Computed values

Ti2GeC MAX phase [P63/mmc] by BLYP -> speed of sound for longitudinal waves 6.97 km/s, shear sound velocity 4.14 km/s, T_Debye 566 K; vs observed: Debye temperature = 625 K (211 MAX phase, calorimetric)
PdCrO2 [R-3m] by vdW-DF-cx (remark: in its own antiferromagnetic order) -> net spin moment 0.0 Bohr magnetons per atom
inverse spinel CoFe2O4 [Imma] by r2SCAN -> spin moment per Co atom 2.50 μ_B, spin moment per Fe atom 3.80 μ_B
monoclinic CePO4 by r2SCANh -> elastic stiffness constant C33 190 GPa, elastic stiffness constant C44 52.5 GPa, elastic stiffness constant C66 48.1 GPa
beta-K2SO4-type Tl2SeO4 by HSE06+D3 (remark: D3 may have made this false) -> cell parameter a 8.227 Å, b-axis length 6.237 Å, lattice constant c 11.256 Å; vs observed: a = 7.939, b = 6.084, c = 10.965 Å (diffraction, on the paper's own axes)
EuIr2Si2 [I4/mmm] by HSE06 -> heat of formation -1.0 eV/atom
cubic Ag2WO4 by SCAN -> calculated bandgap 2.0 eV; vs observed: band gap = 3.21 eV (powder, diffuse reflectance)
scheelite-type LiGdF4, on the r2SCAN+rVV10 structure by HSE06 (remark: on the structure from r²SCAN+rVV10) -> optical dielectric constant 2.24
Th2S3 [Pnma] by HSEsol -> calculated bandgap 0.0 eV
CsSbS2 [P21/c] by r2SCAN-L -> heat of formation -0.9 eV/atom
thortveitite-type Mn2P2O7 [C2/m] by PBEsol (remark: of the electrons alone, at long wavelengths) -> real part of the refractive index 1.89, Δn 0.0608; vs observed: refractive index = 1.695 (at 589 nm)
covellite CuS by LDA -> heat of formation -0.3 eV/atom; vs observed: formation enthalpy = -53 kJ/mol (hexagonal)
ZnMoO4 [P-1] by HSEsol -> static dielectric constant 9; vs observed: static permittivity = 8.67 (ceramic, microwave frequency)
spinel Yb2CdS4 by PBEsol -> cell volume per atom 24 Å^3/atom; vs observed: volume = 24.24 Å³/atom (diffraction)
rutile GeO2 by B3LYP -> heat of formation -1.6 eV/atom; vs observed: formation enthalpy = -580.1 kJ/mol (298.15 K)
orthorhombic LiGaSe2 by LDA -> heat of formation -0.9 eV/atom
TiCl4 [P21/c] by PBEsol -> calculated Eg (direct) 3.48 eV
HgF [I4/mmm] by r2SCAN+rVV10 -> cell volume per atom 18 Å^3/atom; vs observed: volume = 18.25 Å³/atom (diffraction)
tetragonal EuVO4 [I41/amd] by vdW-DF2 -> net spin moment 1.0 Bohr magnetons per atom
rock-salt BaTe, on the r2SCAN+rVV10 structure by G0W0@PBE -> calculated Eg (direct) 3.25 eV
Sr2SnS3F2 [Pnma] by rev-vdW-DF2 -> heat of formation -2.3 eV/atom
Tl6SI4 [P4/mnc] by B3LYP (remark: it relaxed far from the starting structure) -> cell volume per atom 47 Å^3/atom; vs observed: volume = 36.69 Å³/atom (293 K, diffraction)
In2Te3 [Imm2], on the r2SCAN+rVV10 structure by G0W0@HSE06 -> calculated Eg (direct) 1.30 eV; vs observed: In2Te3 (F-43m): smallest direct gap = 1.14 eV (298 K)
rutile TiO2 [P42/mnm] by r2SCAN+rVV10 -> cell parameter a 4.584 Å, lattice constant c 2.951 Å; vs observed: a = 4.59 Å (tP6)